Calculated properties

At the r²SCAN+rVV10 level, LiMn2O4 (lithium manganese oxide) (Imma, orthorhombic) shows a formation energy of -2.20 eV per atom. Experiment gives LiMn2O4 (Fd-3m) a formation enthalpy of -1381 kJ/mol (298 K).